formula, symmetry, experiment, method, result
CsSrSb, "P4/nmm, no. 129", -, r²SCAN+rVV10, net moment 0.00 μB/atom
Li4SrP2, "R-3m, no. 166", -, LAK, volume 17.8 Å³/atom
NbReNi2B2, "Pmc2_1, no. 26", -, GGA-PBE, calculated band gap 0.00 eV
K5AuO2I2, "Pbam, no. 55", -, r²SCAN+rVV10, net moment 0.00 μB/atom
EuCO3, "R3m, no. 160", -, r²SCAN+rVV10, energy of formation -2.42 eV/atom
Sr2NiO2Cl2, I4/mmm, -, GGA-PBE, calculated band gap 0.00 eV
ZnBeCl4, "I-4, no. 82", -, GGA-PBE, density 2.35 g/cm³; energy above competing phases 10 meV/atom; cohesive energy 3.08 eV/atom
BeAl2O4, "R-3m, no. 166", -, HSE06 hybrid DFT, net moment 0.00 μB/atom
TlFeO3, "P6_3/mmc, no. 194", TlFeO3 (Pnma): volume = 11.28 Å³/atom (diffraction), r2SCAN meta-GGA, volume 12.5 Å³/atom
Y4Ir7Ga6, "Im-3m, no. 229", -, GGA-PBE, bulk modulus 145 GPa
YFe4O6, "R-3m, no. 166", -, r²SCAN+U, net moment 0.00 μB/atom
Ni2RuSe6, "Pbca, no. 61", -, r2SCAN meta-GGA, net moment 0.00 μB/atom